Calculated properties

Formula & Symmetry & System & Theory & Result & experimental value \\
\hline
ordered Sn$_{0.25}$Ge$_{0.75}$S$_{0.5}$Te$_{0.25}$Se$_{0.25}$ & No. 8 & P = 1 GPa & DFT (PBEsol) & unit cell dimension a 26.56 Å; unit cell dimension b 3.951 Å; unit-cell edge length c 6.810 Å; ρ 5.668 g/cm^3; avg. NN distance r$_{NN}$ 2.669 Å; shortest Se–neighbor distance in the first coordination shell 2.626 Å & - \\
Nb$_{4}$GaS$_{8}$ & No. 216 & P = 4 GPa & r2SCAN meta-GGA & unit cell dimension a 9.888 Å; ρ 4.794 g/cm^3; avg. NN distance r$_{NN}$ 2.348 Å; shortest Ga–neighbor distance in the first coordination shell 2.268 Å; maximum distance from Ga to its first-shell neighbors 2.268 Å; ΔV/V$_{0}$ -4.061 % & Nb4GaS8 (F-43m) at ambient pressure: a = 10.02 Å (X-ray diffraction) \\
MoPd & Pmma & +4.5% biaxial strain in the (100) plane & r2SCAN meta-GGA & unit cell dimension a 4.330 Å; unit cell dimension b 2.841 Å; unit-cell edge length c 5.179 Å; ρ 10.55 g/cm^3; avg. NN distance r$_{NN}$ 2.717 Å; shortest Pd–neighbor distance in the first coordination shell 2.748 Å & - \\
ordered TiTa$_{0.5}$Nb$_{0.5}$NiAl$_{5}$ & No. 139 & - & DFT (PBEsol) & unit cell dimension a 5.347 Å; unit-cell edge length c 16.80 Å; ρ 5.233 g/cm^3; avg. NN distance r$_{NN}$ 2.672 Å & - \\
C$_{2}$H$_{2}$Cl$_{4}$ & No. 14 & - & r2SCAN+rVV10 & unit cell dimension a 6.312 Å; unit cell dimension b 6.132 Å; unit-cell edge length c 7.262 Å; ρ 2.058 g/cm^3; avg. NN distance r$_{NN}$ 1.434 Å; conventional-cell β 105.5 degrees & - \\
Ir$_{5}$Ni$_{2}$ & No. 139 & P = 2 GPa & DFT (PBEsol) & unit cell dimension a 2.693 Å; unit-cell edge length c 25.06 Å; ρ 19.70 g/cm^3; avg. NN distance r$_{NN}$ 2.574 Å; mean distance d$_{avg}$ of the 12 nearest atoms from the Ir site 2.676 Å & - \\
InAlSe$_{3}$ & No. 36 & biaxially strained by +3% in the (010) plane & HSE06+D3 & unit cell dimension a 4.035 Å; unit cell dimension b 20.10 Å; unit-cell edge length c 6.618 Å; ρ 4.686 g/cm^3; avg. NN distance r$_{NN}$ 2.468 Å; shortest Al–neighbor distance in the first coordination shell 2.387 Å & - \\
Ru$_{12}$Al$_{2}$Ga & No. 87 & - & r2SCAN meta-GGA & unit cell dimension a 6.023 Å; unit-cell edge length c 11.33 Å; ρ 10.80 g/cm^3; avg. NN distance r$_{NN}$ 2.647 Å & - \\
Ti2PdNi3Al2 & P3m1 & +1% uniaxial strain along [1-100] & r2SCAN meta-GGA & unit cell dimension a 4.067 Å; unit-cell edge length c 7.766 Å; ρ 6.494 g/cm^3; avg. NN distance r$_{NN}$ 2.441 Å; shortest Pd–neighbor distance in the first coordination shell 2.496 Å; maximum distance from Pd to its first-shell neighbors 2.760 Å & - \\
Co$_{2}$NiPd & No. 11 & - & DFT (PBEsol) & unit cell dimension a 4.412 Å; unit cell dimension b 2.564 Å; unit-cell edge length c 8.357 Å; ρ 10.12 g/cm^3; avg. NN distance r$_{NN}$ 2.465 Å; conventional-cell β 100.8 degrees & - \\
Pd$_{10}$InHgSe$_{2}$ & No. 139 & biaxially strained by +1% in the (001) plane & r2SCAN meta-GGA & unit cell dimension a 5.787 Å; unit-cell edge length c 13.96 Å; ρ 10.92 g/cm^3; avg. NN distance r$_{NN}$ 2.631 Å; shortest Pd–neighbor distance in the first coordination shell 2.546 Å; maximum distance from Pd to its first-shell neighbors 3.030 Å & - \\
PdSn & Pnma & +0.8% uniaxial strain along [010] & r2SCAN meta-GGA & unit cell dimension a 6.128 Å; unit cell dimension b 3.946 Å; unit-cell edge length c 6.462 Å; ρ 9.569 g/cm^3; avg. NN distance r$_{NN}$ 2.668 Å; shortest Sn–neighbor distance in the first coordination shell 2.668 Å & PdSn (Pnma): a = 6.13, b = 3.87, c = 6.32 Å (diffraction, on the paper's own axes) \\
Lu$_{2}$NbVO$_{8}$ & No. 5 & P = 1.5 GPa & DFT (PBEsol) & unit cell dimension a 7.001 Å; unit cell dimension b 10.80 Å; unit-cell edge length c 4.976 Å; ρ 7.539 g/cm^3; avg. NN distance r$_{NN}$ 1.873 Å; shortest Lu–neighbor distance in the first coordination shell 2.222 Å & - \\
Sc$_{2}$ZrPd & No. 123 & - & r2SCAN meta-GGA & unit cell dimension a 3.320 Å; unit-cell edge length c 7.551 Å; ρ 5.736 g/cm^3; avg. NN distance r$_{NN}$ 2.932 Å; shortest Zr–neighbor distance in the first coordination shell 3.197 Å; maximum distance from Zr to its first-shell neighbors 3.320 Å & - \\
MnW5 & Cmmm & no spin & DFT (PBEsol) & unit cell dimension a 4.386 Å; unit cell dimension b 13.10 Å; unit-cell edge length c 3.109 Å; ρ 18.11 g/cm^3; avg. NN distance r$_{NN}$ 2.652 Å & - \\
Zn3N2 & R-3c & - & r2SCAN meta-GGA & unit cell dimension a 5.279 Å; unit-cell edge length c 14.05 Å; ρ 6.584 g/cm^3; avg. NN distance r$_{NN}$ 2.015 Å & Zn3N2 (cubic D5_3 type, Ia-3): density = 6.22 g/cm³ \\
LaLuO$_{3}$ (lanthanum lutetium oxide) & No. 156 & biaxially strained by -1.6% in the (11-20) plane & r2SCAN meta-GGA & unit cell dimension a 3.739 Å; unit-cell edge length c 5.853 Å; ρ 8.342 g/cm^3; avg. NN distance r$_{NN}$ 2.278 Å; shortest Lu–neighbor distance in the first coordination shell 2.149 Å; maximum distance from Lu to its first-shell neighbors 2.211 Å & - \\
Fe2Mn & C2/m & -1.5% uniaxial strain along [010] & DFT (PBEsol) & unit cell dimension a 7.770 Å; unit cell dimension b 3.393 Å; unit-cell edge length c 2.462 Å; ρ 8.943 g/cm^3; avg. NN distance r$_{NN}$ 2.410 Å; shortest Mn–neighbor distance in the first coordination shell 2.437 Å & - \\
LiCoN & Pmn21 & +3% biaxial strain in the (010) plane & r2SCAN meta-GGA & unit cell dimension a 2.858 Å; unit cell dimension b 4.651 Å; unit-cell edge length c 4.357 Å; ρ 4.580 g/cm^3; avg. NN distance r$_{NN}$ 1.888 Å; shortest Li–neighbor distance in the first coordination shell 2.008 Å & - \\
C$_{8}$H$_{8}$Fe$_{2}$N$_{8}$O$_{4}$S$_{2}$ & No. 2 & - & r2SCAN+D3(BJ) & unit cell dimension a 6.246 Å; ρ 1.949 g/cm^3; avg. NN distance r$_{NN}$ 1.218 Å & - \\
Rb$_{2}$Mn$_{2}$Nb$_{4}$O$_{13}$ & No. 12 & - & PBE+U & unit cell dimension a 17.10 Å; unit cell dimension b 3.954 Å; unit-cell edge length c 9.716 Å; conventional-cell β 100.8 degrees & - \\
C17H15NO4 & P1 & +1% biaxial strain in the (001) plane & rVV10 & unit cell dimension a 6.188 Å; unit cell dimension b 7.650 Å; unit-cell edge length c 7.809 Å; ρ 1.434 g/cm^3; avg. NN distance r$_{NN}$ 1.131 Å; shortest C–neighbor distance in the first coordination shell 1.087 Å & C17H15NO4 (P1): a = 6.472, b = 7.728, c = 7.996 Å (single crystal, 293.15 K, single-crystal X-ray diffraction, on the paper's own axes) \\
Be$_{2}$C (diberyllium carbide) & No. 225 & - & r2SCAN meta-GGA & unit cell dimension a 4.321 Å; ρ 2.473 g/cm^3; avg. NN distance r$_{NN}$ 1.871 Å & a = 4.339 Å (cubic), density = 2.437 g/cm³ (CaF2 type, X-ray) \\
ordered In$_{0.5}$Ga$_{0.5}$Al$_{5}$N$_{5}$As & No. 1 & +3% uniaxial strain parallel to [100] & r2SCAN meta-GGA & unit cell dimension a 6.364 Å; unit cell dimension b 6.557 Å; unit-cell edge length c 8.539 Å; ρ 4.071 g/cm^3; avg. NN distance r$_{NN}$ 1.944 Å; shortest In–neighbor distance in the first coordination shell 2.187 Å & - \\